Simulation summary

With BEEF-vdW, we obtain for orthorhombic Ag2 Fe1 Ir3 Rh10 in Pmm2 (far pair) a density of states N(E) averaged over approximately EF ± 0.4 eV of 1.317 states/eV per atom, a DOS spin polarization near EF of -0.92 % and a maximum local spin moment of 3.062 μB.
With PBEsol, we obtain for tetragonal As4 Cd2 Mg1 O4 Y4 Zn1 in I-42m an enthalpy of formation of -1.84 eV/atom.
Calculations on a Cd dopant on a Mg site (Cd_Mg) (next to 12 Cu and 4 Mg) in trigonal Cu8 Mg3 Sr1 in P3m1 (1 in 9) with r²SCAN yield a density of states N(E) averaged over approximately EF ± 0.4 eV of 0.326 states/eV per atom.
Calculations on HfVO4 in Pmmm with PBEsol yield a longitudinal sound velocity vl (polycrystalline) of 6.950 km s⁻¹, a speed of sound (shear waves, polycrystal) of 3.617 km s⁻¹ and a θD from elastic constants of 538.8 K.
With HSE06, we obtain for a (010)-oriented orthorhombic Cd1 Mg1 O2 surface in Pmmn (6.7 Å film) a calculated bandgap energy of 2.71 eV.
Calculations on a neutral Na-on-Cd antisite in Na2CdGeSe4 in I-4 (32-atom cell) with WC yield a total spin magnetic moment of the cell of 0.944 μB and a maximum local spin moment of 0.047 μB.
Calculations on tetradymite-type Sb2SeTe2 with rVV10 yield an a-axis lattice constant of 4.299 Å and a c-axis lattice parameter of 30.15 Å. Experimentally, it has a = 4.188, c = 29.937 Å (tetradymite type).
Calculations on AgCd2GaSe4 in I-42m with HSE06 yield a calculated bandgap energy of 1.40 eV. In experiments on AgCd2GaSe4 (Pmn21), the band gap is 1.7 eV (293 K, optical absorption edge).